First-principles data

NiTiSb(110) (space group F-43m), d$_{slab}$ = 10.4 Å by v2-sregTM -> work function Φ 4.44 eV
Ni$_3$Sb (space group Pm-3n), neutral Sb-on-Ni antisite defect, 32-atom supercell, Ni-rich conditions by DFT (r2SCAN) -> formation energy E$_f$ 1.77 eV
InPt$_4$La$_2$Si$_3$ (space group C222), Ge atom occupying a Si lattice site (4-fold site), substitution level 1/9 by DFT (r2SCAN) -> length of lattice vector a 6.124 angstrom, unit-cell parameter b 6.171 angstrom, unit-cell edge length c 10.28 angstrom, avg. dopant–NN distance (4 neighbors) 2.741 angstrom, ΔV/V (per-atom volumes) 0.504 %
Ti$_3$Te$_2$ (space group I4/mmm), 2D form, thickness of 3 layers by vdW-DF-cx -> DOS within ~0.2 eV of E$_F$ 0.838 states/eV per atom
BiMnS$_2$Br(100) (space group C2/m), d$_{slab}$ = 6.2 Å by hybrid DFT (HSE06) (remark: not the ground state) -> specific surface energy 0.37 J/m^2
ZrBaAs$_2$O$_8$ (space group P-3), Ge atom occupying an As lattice site, substitution level 1/6 by r2SCAN+D3(BJ) -> substitutional energy 1.38 eV
Al$_4$AuCaGe$_2$ (space group R-3m), Pb atom occupying an Al lattice site (next to 1 Au and 3 Ge), substitution level 1/16 by r2SCAN+SOC -> substitutional energy 1.40 eV
Mn$_2$YGeSi (space group I4mm) by DFT (LDA) -> magnetization M 0.66 Bohr magnetons per atom
MgZn2Te3 (space group I-4m2), (100) surface, 4.4 Å film by HISS -> calculated min. direct gap 3.526 eV
AgAuHf (space group P4/nmm) by DFT-PBEsol -> mean atomic volume 18.2 Å^3/atom
Cd$_2$MgSTe$_2$(010) (space group Imm2), d$_{slab}$ = 6.6 Å by HISS -> electron affinity 3.48 eV
CsIF6 (space group R-3) by HLE16 (remark: doubtful) -> harmonic mean of the directional hole effective masses 8.473 m_0
RhTi$_7$(100) (space group Immm), d$_{slab}$ = 6.1 Å by hybrid DFT (HSE06) -> DOS within ~0.2 eV of E$_F$ 0.889 states/eV per atom
monoclinic Ag₄MnCoAl₂S₈ (space group C2) by DFT (r2SCAN) -> magnetization M 0.38 Bohr magnetons per atom
ordered CsCl$_{0.75}$Br$_{0.25}$ (space group Cmmm), I atom occupying a Cl lattice site (site 2 of 2), substitution level 1/12 by hybrid DFT (HSE06) -> length of lattice vector a 10.14 angstrom, unit-cell parameter b 14.35 angstrom, unit-cell edge length c 5.064 angstrom, avg. dopant–NN distance (6 neighbors) 3.767 angstrom, ΔV/V (per-atom volumes) 2.058 %
In$_5$PtY$_3$ (space group P31m), Hg atom occupying an In lattice site (9-fold site), substitution level 1/15 by PET-OMat-S (machine-learned potential) -> substitutional energy -0.02 eV
CuAuSi$_2$ (space group P2/m) by DFT-PBEsol -> DOS within ~0.4 eV of E$_F$ 0.166 states/eV per atom
PdTiGe(11-20) (space group P-6m2), d$_{slab}$ = 6.4 Å by SevenNet-l3i5 (machine-learned potential) -> specific surface energy 1.27 J/m^2
Ni$_2$Co$_3$Fe$_2$(11-20) (space group R3m), d$_{slab}$ = 3.7 Å by r2SCAN+rVV10 (remark: doubtful: it includes the strain energy of another functional's geometry) -> specific surface energy 2.72 J/m^2
Al$_3$Ni$_3$Co (space group Imm2) by DFT (r2SCAN) -> mean atomic volume 12.0 Å^3/atom
Zn$_2$RhTa (space group Cmm2) by r2SCAN+SOC -> calculated energy gap 0.00 eV
Sr2ZnGeN (space group P-1), neutral Zn vacancy, 30-atom cell by DFT-PBEsol -> DOS within ~0.4 eV of E$_F$ 0.214 states/eV per atom
Pb$_3$Li$_8$ (space group C2/m) by DFT (r2SCAN) -> length of lattice vector a 8.211 angstrom, unit-cell parameter b 4.742 angstrom, unit-cell edge length c 11.01 angstrom, theoretical density 5.412 g/cm^3, avg. NN distance r$_{NN}$ 2.854 angstrom, β angle of the conventional unit cell 104.2 °
AlMn$_2$Mo(110) (space group Fm-3m), d$_{slab}$ = 4.1 Å by PBEsol+SOC (remark: doubtful) -> magnetization M 1.30 Bohr magnetons per atom
Pu3Ga (space group Pm-3m) by DFT-PBEsol (remark: not the ground state; doubtful) -> formation energy from the elements -0.36 eV atom⁻¹ [measured: formation enthalpy = -158.2 kJ/mol, or -0.4098 eV/atom (solution calorimetry)]
RhZnYGe$_2$(100) (space group I-4m2), d$_{slab}$ = 4.0 Å by HSE12s -> calculated energy gap 0.00 eV
Ni$_3$La$_2$Si$_2$(001) (space group C2/m), d$_{slab}$ = 11.9 Å by r2SCAN+rVV10 -> calculated energy gap 0.00 eV
PtBaTeO$_6$(11-20) (space group P312), d$_{slab}$ = 5.3 Å by DFT-PBEsol (remark: doubtful: the gap is so narrow that the bands may be crossed or inverted) -> calculated energy gap 0.05 eV
pyrite-type cobalt phosphosulfide, Cl atom occupying a S lattice site, substitution level 1/8 by hybrid DFT (HSE06) -> calculated largest eigenvalue gap in the neighborhood of the Fermi level 1.724 eV, calculated E$_{gap}$ (HOMO-LUMO) 0.000 eV [measured: undoped CoPS (pyrite-type derivative, tetragonal): band gap = 0.4 eV (298 K)]
Hf5In (space group P-62m), Zr substituting for Hf (next to 10 Hf and 2 In), 1 in 30 by DFT (r2SCAN) -> DOS within ~0.4 eV of E$_F$ 0.732 states/eV per atom
molybdenum trioxide-II, Gd atom occupying a Mo lattice site, substitution level 1/8 by hybrid DFT (HSE06) -> calculated E$_{gap}$ (HOMO-LUMO) 2.338 eV, cell spin magnetic moment 4 μ_B, largest local magnetic moment (spin contribution) 6.929 μ_B
SnGaAu$_3$(100) (space group P2$_1$/m), d$_{slab}$ = 10.9 Å by DFT-PBEsol -> DOS within ~0.2 eV of E$_F$ 0.299 states/eV per atom